Calculated properties

PBEsol run on ThCr2Si2-type BaPd2As2 in I4/mmm finished: cell length a = 4.450 angstrom, cell length c = 10.39 angstrom; vs measured: a = 4.489, c = 10.322 Å (ThCr2Si2-type tetragonal, single crystal, 300 K, powder X-ray diffraction)
PBEsol run on copper, (0001) slab, thickness ≈ 8 Å finished: cell length a = 2.523 angstrom, average distance from each atom to its closest neighbor = 2.506 angstrom, thickness t measured between outermost atomic centres = 6.129 angstrom